DFT results

When Co3PO7 in R3m, no. 160 is calculated with DFT-PBEsol (remark: not the ground state), the spin polarisation near the Fermi level is -3.45 % and the largest spin moment on one atom is 0.506 μB.
We ran DFT-PBEsol on Ni3MnFe in Cmcm, no. 63 and found that its spin polarisation near the Fermi level is -46.03 % and its largest spin moment on one atom is 3.122 μB.
We ran AM05 on Hf5Os4Co in P4/mmm (-3% biaxial strain in the (001) plane) (remark: doubtful) and found that its spin polarisation near the Fermi level is 14.09 %.
When Al2Fe3 in Fdd2, no. 43 ((010) biaxial strain, ε = -1.6%) is calculated with DFT-r2SCAN, the spin polarisation near the Fermi level is -42.46 % and the largest spin moment on one atom is 2.445 μB.
When elemental iron (Fe) in Fm-3m, no. 225 (ε_[111] = +1.5%, uniaxial) is calculated with GW (G0W0@PBE), the spin polarisation near the Fermi level is -5.14 %.
When Co3Cr2 in I4/mmm, no. 139 is calculated with DFT-r2SCAN (remark: doubtful), the spin polarisation near the Fermi level is -9.51 % and the largest spin moment on one atom is 1.520 μB.
We ran DFT-PBEsol on AgEuSeF in P4/nmm, no. 129 and found that its spin polarisation near the Fermi level is 98.60 % and its largest spin moment on one atom is 6.591 μB.
When Fe2UGe2 in I4/mmm, no. 139 (ε_[001] = +1%, uniaxial) is calculated with DFT-PBEsol, the spin polarisation near the Fermi level is 49.89 %, the largest spin moment on one atom is 1.414 μB, the energy relative to the unstrained cell is 1.075 meV/atom and the uniaxial stress, positive in tension is 1.818 GPa.
We ran DFT-r2SCAN on PbFe2Ba3O9 in P-3m1, no. 164 (remark: not the ground state; doubtful) and found that its spin polarisation near the Fermi level is 72.83 %.
When CoCu2O3 in Cmmm is calculated with DFT-PBEsol (remark: not the ground state; doubtful), the spin polarisation near the Fermi level is -19.45 %.
We ran WC on VNi2AgS4 in P-42m, no. 111 and found that its spin polarisation near the Fermi level is -52.54 % and its largest spin moment on one atom is 0.535 μB.
We ran r2SCAN+rVV10 on PtCo4Fe in P6/mmm, no. 191 (+4.5% shear deformation between [0001] and [11-20]) and found that its spin polarisation near the Fermi level is -65.02 %, its largest spin moment on one atom is 3.056 μB, its energy relative to the unstrained cell is 1.227 meV/atom and its shear stress is 0.375 GPa.
We ran DFT-PBEsol on RuCuCe2Si2 in P-4m2, no. 115 ((001) biaxial strain, ε = -0.75%) and found that its spin polarisation near the Fermi level is 37.55 %, its largest spin moment on one atom is 0.400 μB, its energy relative to the unstrained cell is 0.677 meV/atom and its mean in-plane stress, positive in tension is -0.782 GPa.
When Cu3DyB2 in P6/mmm, no. 191 is calculated with DFT-PBEsol, the spin polarisation near the Fermi level is -59.78 % and the largest spin moment on one atom is 4.796 μB.
We ran DFT-r2SCAN on MnFe5CoGe in P2/m (+1% biaxial strain in the (100) plane) and found that its spin polarisation near the Fermi level is -28.74 %, its largest spin moment on one atom is 2.953 μB, its energy relative to the unstrained cell is 2.632 meV/atom and its mean in-plane stress, positive in tension is 3.520 GPa.
When Bi2NiMn6 in P-62m, no. 189 ((10-10) biaxial strain, ε = -1%) is calculated with optB88-vdW (remark: doubtful), the spin polarisation near the Fermi level is 30.58 %.
We ran DFT-PBEsol on Y2Ni3MnGe4 in P-4m2 (remark: doubtful) and found that its spin polarisation near the Fermi level is 15.61 %.
When FeZn6 in Fm-3m (spins ferromagnetic) is calculated with DFT-r2SCAN (remark: doubtful), the spin polarisation near the Fermi level is -2.10 %.
We ran DFT-PBEsol on Zn2CoY3 in P4/mmm, no. 123 (2 GPa) and found that its spin polarisation near the Fermi level is -11.61 %, its largest spin moment on one atom is 0.675 μB, its magnetocrystalline anisotropy (positive for an easy axis) is 0.006 meV/atom, its magnetocrystalline anisotropy per volume (positive for an easy axis) is 0.050 MJ/m³ and its orbital moment of the most magnetic element is 0.050 μB.
We ran DFT-PBEsol on VCo4Ge6 in I-42m and found that its spin polarisation near the Fermi level is 35.92 % and its largest spin moment on one atom is 2.134 μB.
We ran DFT-PBEsol on Co4RuMo in F-43m, no. 216 and found that its spin polarisation near the Fermi level is -42.30 %.
We ran MS-PBEl on Sr3RuO6 in R-3 and found that its spin polarisation near the Fermi level is 97.52 % and its largest spin moment on one atom is 1.448 μB.
When V3Si5C8 in P3m1, no. 156 (with the lattice vectors of Nb3Si5C8) is calculated with DFT-PBEsol (remark: doubtful: the cells may be in different spin or electronic states, so their differences needn't come from the stated change), the spin polarisation near the Fermi level is 13.84 %.
When Fe2AlGe in Fmm2 (spins alternating (001) planes) is calculated with DFT-PBEsol (remark: doubtful), the spin polarisation near the Fermi level is -7.06 %.
When AuCeGe in P63mc, no. 186 is calculated with DFT-PBEsol, the spin polarisation near the Fermi level is 86.08 % and the largest spin moment on one atom is 0.805 μB. Experiment gives it an ordered moment of 1.05 μB (for Ce, 1.5 K, neutron powder diffraction).
We ran SCAN on Al4V in Im-3m, no. 229 and found that its spin polarisation near the Fermi level is -59.67 % and its largest spin moment on one atom is 0.636 μB.
We ran DFT-PBEsol on BiEuLi in P63/mmc, no. 194 (with the lattice vectors of LiBaBi) and found that its spin polarisation near the Fermi level is 99.74 % and its largest spin moment on one atom is 6.666 μB.
When MoBaF6 in R-3, no. 148 is calculated with DFT-PBEsol, the spin polarisation near the Fermi level is 100 % and the largest spin moment on one atom is 1.676 μB.
We ran DFT-r2SCAN on BaMoSe3 in P63/mmc and found that its spin polarisation near the Fermi level is 67.16 % and its largest spin moment on one atom is 1.404 μB.
When AgPt6Fe in P4/mmm, no. 123 is calculated with SCAN, the spin polarisation near the Fermi level is -4.57 % and the largest spin moment on one atom is 3.498 μB.
When Ru3CrLa2P4 in P-4m2, no. 115 is calculated with optB88-vdW, the spin polarisation near the Fermi level is -9.12 % and the largest spin moment on one atom is 2.606 μB.
When Pt2CoSc3 in P4/mmm, no. 123 ((001) biaxial strain, ε = +1.5%) is calculated with SCAN (remark: doubtful), the spin polarisation near the Fermi level is 27.04 % and the largest spin moment on one atom is 1.418 μB.